First-principles data

According to DFT-r2SCAN, rhombohedral Sc2ZrTi2N5 (#160) (NSP calculation) has an atomic volume of 10.7 Å3/atom.
According to DFT-r2SCAN, rhombohedral ZnScInSnO6(0001) (#146) has a surface energy per unit area of 1.54 J m-2.
According to r2SCAN+U, monoclinic Mg15V2O18 (#12) has a modulus of rigidity of 127 GPa and a Young's modulus (Y) of 303 GPa.
According to r2SCAN+rVV10, orthorhombic DyAl3C3(011) (#62) has a surface energy per unit area of 1.91 J m-2.
According to r2SCAN+U+rVV10, cubic CaCu3O4 (#223) has a net spin moment of 0.00 μ_B/atom.
According to the study of adsorption in HSE06+D4 (starting from r2SCAN's structures), triclinic Li2Sr4MgZn3Ga2N8(102) (#1) (slab: large) (remark: on one of two sides that nearly tie; at this coverage) has a H adsorption energy (HSE06+D4) of -0.29 eV.
According to r2SCAN+U, cubic Li4Be3V3O12Cl (#218) (remark: without LO-TO splitting) has a top zone-centre optical mode of 953 1/cm.
At the r2SCAN+rVV10 level, rhombohedral Cs2Li7Sb3 (#160) shows a heat of formation of -0.66 eV atom⁻¹.
At the r2SCAN+rVV10 level, orthorhombic In2AlAs3 (#36) shows a bulk modulus K of 66 GPa.
According to DFT-r2SCAN, hexagonal CaTaN2 (#194) has a modulus of rigidity of 139 GPa and a Young's modulus (Y) of 344 GPa.
At the DFT-r2SCAN level, orthorhombic BaCaSn(001) (#62) shows a surface energy per unit area of 0.60 J m-2.
At the DFT-r2SCAN level, monoclinic Y2Hf2N3 (#12) shows a modulus of rigidity of 113 GPa and a Young's modulus (Y) of 277 GPa.
At the r2SCAN+rVV10 level, monoclinic thallium(I) tungstate(001) (#12) (remark: perhaps lowered by a distortion) shows a surface energy per unit area of 0.27 J m-2.
At the DD-r2SCANH with spin-orbit coupling level, ZnBeSiO4 (I-4) shows a DD-r2SCANH minimum direct gap minus fundamental gap of 0.38 eV.
According to DFT-r2SCAN, the (010) surface of Cu6Au3Ge (P21/m) has an E_vac − EF of 4.87 eV.
At the r2SCAN+rVV10 level, rhombohedral CuTaO3(02-21) (#167) shows a surface energy per unit area of 1.17 J m-2.
At the DFT-r2SCAN level, NbN (Pm-3m) shows an atomic volume of 12.7 Å3/atom. When NbN (Fm-3m) is measured, the volume is 10.57 Å³/atom (diffraction).
According to DFT-r2SCAN, monoclinic Fe2Pd5Au2 (#12) has a heat of formation of -0.10 eV atom⁻¹.
According to r2SCAN+rVV10, orthorhombic LiAl2O2N (#26) has a density ρ of 2.94 g cm⁻³, a ΔE vs. competing phases of 33 meV atom⁻¹ and a cohesive energy of 5.80 eV atom⁻¹.
At the r2SCAN+rVV10 level, tetragonal silver aluminum disulfide (#115) shows a net spin moment of 0.00 μ_B/atom.
According to DFT-r2SCAN, NaSrTaSiO6 (F-43m) has a modulus of rigidity of 138 GPa and a Young's modulus (Y) of 344 GPa.
At the DFT-PBEsol level, cubic La4MgNi(110) (#216) (NSP calculation) shows a surface energy per unit area of 0.93 J m-2.
At the DFT-HSE06 level, monoclinic RaSn2O5 (#14) shows a calculated direct band gap of 4.01 eV, a bandgap calculated with spin–orbit coupling (SOC) of 3.97 eV, a density ρ of 7.43 g cm⁻³ and a ΔE vs. competing phases of 7 meV atom⁻¹.
According to DFT-HSE06, rhombohedral Pb(CO3)2 (#148) has a calculated VBM–CBM gap of 2.84 eV.
At the the study of adsorption in BEEF-vdW (on RPBE's structures) level, tetragonal MgPt2Sn3(111) (#132) (slab: large) shows a BEEF-vdW ensemble uncertainty in the O adsorption energy of 0.38 eV, a BEEF-vdW ensemble standard deviation of the CO adsorption energy of 0.12 eV and a σ_BEEF-vdW(ΔE_ads(O) − ΔE_ads(CO)) of 0.41 eV.
According to DFT-r2SCAN, trigonal Sc12Hg6B18O (#157) (NSP calculation) has a density ρ of 6.78 g cm⁻³, a cohesive energy of 5.28 eV atom⁻¹ and a total density of states (TDOS) at EF of 0.329 per eV per atom.
According to G0W0@r2SCAN, orthorhombic Tl2GaCl9 (#20) has a calculated G0W0 band gap of 3.77 eV.
According to DFT-r2SCAN, tetragonal Sc2CuSi2 (#127) has a heat of formation of -0.69 eV atom⁻¹.
At the r2SCAN+rVV10 level, hexagonal Ni2Te3Se (#186) shows an atomic volume of 21.6 Å3/atom.
According to r2SCAN+rVV10, orthorhombic Al8As6S3 (#36) has an atomic volume of 22.8 Å3/atom.
According to RPBE, the (100) surface of Bi4As3Se (Pm) has a surface energy per unit area of 0.07 J m-2.
At the DFT-r2SCAN level, hexagonal Ta2Co3Si (#194) (remark: the magnetic order is undecided) shows a net spin moment of 0.07 μ_B/atom.